Calculated properties

GeAsSe (Pnna) (+2.25% uniaxial strain along [010]) was studied in r²SCAN+D3(BJ), where its mean atomic volume equals 26 Å³/atom. In the lab, unstrained GeAsSe (Pnna) shows a volume of 24.94 Å³/atom (diffraction).
Rb3BAs2 (C2/c) was studied in r2SCAN, where its mean atomic volume equals 35 Å³/atom. Experiment gives it a volume of 34.62 Å³/atom (diffraction).
Pb2Si (I-4m2) was studied in HSE06, where its mean atomic volume equals 33 Å³/atom.
RuNbAs (F-43m) was studied in HSE06, where its mean atomic volume equals 17 Å³/atom.
Within PBEsol, Sr3BaO3 (R3m) is found to have a mean atomic volume of 27 Å³/atom.
Within PBEsol, TlHF2 (R-3m) (-1% uniaxial strain along [0001]) is found to have a mean atomic volume of 19 Å³/atom.
GaAgSc (Cmcm) was studied in r2SCAN, where its mean atomic volume equals 18 Å³/atom.
Al4NAs3 (Amm2) (+1% biaxial strain in the (010) plane) was studied in PBEsol, where its mean atomic volume equals 19 Å³/atom.
ScCsS2O8 (P-3m1) was studied in SevenNet-0 (machine-learned potential), where its mean atomic volume equals 18 Å³/atom.
Within PBEsol, Li4HF3 (Pm-3m) is found to have a mean atomic volume of 8 Å³/atom.
Within r2SCAN, wurtzite aluminum nitride (P6_3mc) (+0.5% uniaxial strain along [0001]) is found to have a mean atomic volume of 10 Å³/atom. When unstrained AlN (P63mc) is measured, the volume is 10.43 Å³/atom (diffraction).
Within PBEsol, TaZr3C2N2 (R-3m) (-3% biaxial strain in the (0001) plane) is found to have a mean atomic volume of 11 Å³/atom.
Ga3AsSb2 (P-4m2) was studied in PET-OMAD-S (machine-learned potential), where its mean atomic volume equals 27 Å³/atom.
TiWTa2C4 (Amm2) was studied in r2SCAN, where its mean atomic volume equals 11 Å³/atom.
ordered Si0.5Ge0.1Sn0.4 (I-4m2) (at 2 GPa) was studied in r2SCAN, where its mean atomic volume equals 25 Å³/atom.
Within PBE0, Al4NP3 (Cm) is found to have a mean atomic volume of 17 Å³/atom.
AlCu2Sr (R-3m) was studied in r2SCAN, where its mean atomic volume equals 21 Å³/atom.
Within HSE06, AgGaTe4 (P2/m) (at 1 GPa) is found to have a mean atomic volume of 27 Å³/atom.
Al4CuAg2Ir (P3m1) was studied in SevenNet-0 (machine-learned potential), where its mean atomic volume equals 16 Å³/atom.
MoNb4Si (Cmmm) was studied in HISS, where its mean atomic volume equals 17 Å³/atom.
Within mBEEF, LaOsSi3 (I4mm) is found to have a mean atomic volume of 18 Å³/atom.
Na3Sr3AsSb2 (P-62m) was studied in MS1, where its mean atomic volume equals 31 Å³/atom.
Ga2BaTe4 (Cccm) was studied in vdW-DF-cx, where its mean atomic volume equals 34 Å³/atom.
AlCu2 (I4/mmm) was studied in PBEsol, where its mean atomic volume equals 12 Å³/atom.
AlSn2Mn3 (Cmmm) was studied in r2SCAN (remark: not the ground state), where its mean atomic volume equals 17 Å³/atom.
CdMgSSe (Cm) was studied in PBEsol, where its mean atomic volume equals 25 Å³/atom.
CuMgNaF6 (P312) was studied in SevenNet-l3i5 (machine-learned potential), where its mean atomic volume equals 13 Å³/atom.
RuLaSrBaO6 (R3) was studied in MACE-MPA-0 (machine-learned potential) (remark: not the ground state), where its mean atomic volume equals 16 Å³/atom.
Ti2Ge (P6_3/mmc) was studied in PET-OMat-S (machine-learned potential), where its mean atomic volume equals 16 Å³/atom.
Within LDA, LaRuCoB2 (I-4m2) is found to have a mean atomic volume of 14 Å³/atom.
Within BEEF-vdW, 2H-niobium diselenide is found to have a mean atomic volume of 24 Å³/atom. Experiment gives NbSe2 (P63/mmc) a volume of 21.44 Å³/atom (diffraction).
Within PET-OMAD-S (machine-learned potential), AgYBaSSe2 (Cmcm) is found to have a mean atomic volume of 25 Å³/atom.